r2SCAN+rVV10 gives Sn$_3$BaO$_4$ (space group Cm, No. 8) (lattice fixed to that of PbSn$_3$O$_4$) a calculated band gap of 0.91 eV.

GW (G0W0@PBEsol) gives cubic TiO$_2$ (space group Fm-3m, No. 225) a calculated band gap of 2.40 eV. As measured, TiO2 (anatase, I41/amd) has a band gap of 3.2 eV (bulk).

PBE gives AgCuSn (space group I4/mmm) (+2.4% uniaxial strain along [110], other dimensions held) a calculated band gap of 0.00 eV.

HSEsol predicts that ordered TiS$_{0.5}$Se$_{1.5}$ (space group P3m1, No. 156) has a calculated band gap of 0.00 eV.

PBEsol predicts that TiZrPb$_2$O$_6$ (space group P4mm, No. 99) (+1.6% axial strain along [100] at fixed cross-section) has a calculated band gap of 2.26 eV.

r²SCAN gives Ni$_2$PI (space group R-3m, No. 166) a calculated band gap of 0.00 eV.

HSE06@PBE gives InGa5N6 (space group P31m) (+2% biaxial strain in the (10-10) plane) a calculated band gap of 2.25 eV.

GW (G0W0@PBE) gives antifluorite PtK$_2$Cl$_6$ (space group Fm-3m, No. 225) a calculated band gap of 4.01 eV.

GW (G0W0@PBE) gives SnHfO$_4$ (space group Cmmm, No. 65) (+1.2% [001] uniaxial strain) a calculated band gap of 3.93 eV.

HSE06+D3(BJ) gives ZnCdSeTe (space group P3m1, No. 156) (-3% [1-100] uniaxial strain) a calculated band gap of 1.45 eV.

PBEsol predicts that ordered Sn$_{0.5}$Si$_{0.5}$O$_2$ (space group C2, No. 5) (biaxially strained by +1.2% in the (010) plane) has a calculated band gap of 2.35 eV.

PBE+U predicts that VO (space group I4/mmm, No. 139) (at p = 2 GPa) has a calculated band gap of 2.03 eV.

PBEsol predicts that ordered Ga$_{0.5}$Al$_{0.5}$Sb (space group R3m, No. 160) (remark: doubtful: the gap is so narrow that the bands may be crossed or inverted) has a calculated band gap of 0.11 eV.

HSE06 predicts that InAl2As2Sb (space group Imm2) (-3% uniaxial strain along [001], other dimensions held) has a calculated band gap of 1.24 eV.

LDA gives a two-dimensional structure of GeSe$_2$ (lattice fixed to that of HfSe$_2$) a calculated band gap of 0.00 eV.

HSE06@PBE predicts that Al4P3As (space group Amm2) (+1% biaxial strain in the (001) plane) (remark: doubtful: the step to a band edge, which was taken from another method's bands, may not hold here) has a calculated band gap of 2.10 eV.

PBEsol gives spinel Rh$_2$MgO$_4$ ((111) biaxial strain, ε$_∥$ = +2%, ε$_⊥$ = 0) a calculated band gap of 0.96 eV.

HSE06@PBE predicts that AgSrOF (space group P4/nmm, No. 129) has a calculated band gap of 1.54 eV.

PBE gives NbScO$_4$ (space group P-4m2, No. 115) a calculated band gap of 1.89 eV. As measured, NbScO4 (P2/c) has an optical gap of 4.8 eV (from a fit with excitons, not a Tauc plot, at room temperature, by diffuse reflectance, on a powder).

HSE06@PBE gives ordered Ga$_{0.75}$Al$_{0.25}$N (space group Cm, No. 8) (biaxially strained by -1% in the (010) plane) a calculated band gap of 3.60 eV. In the lab, Ga0.75Al0.25N (alloy) shows an optical gap of 4.2 eV (film, nanostructure, 10 K, approximate absorption edge, waveguide layer in GaN quantum dot heterostructure, photoluminescence excitation).

HSE06@PBE gives RbO (space group P-62m, No. 189) (lattice fixed to that of KO) a calculated band gap of 4.20 eV.

HSEsol predicts that h-ScN (space group P6$_3$/mmc, No. 194) has a calculated band gap of 1.44 eV. As measured, ScN (rock salt, Fm-3m) has a band gap of 1.2 eV (ARPES).

r²SCAN predicts that Li2PdH4 (space group I4/mmm) (+3% biaxial strain in the (001) plane, other dimensions held) has a calculated band gap of 1.71 eV.

PBEsol gives B1 TaC (-0.75% [111] uniaxial strain) a calculated band gap of 0.00 eV.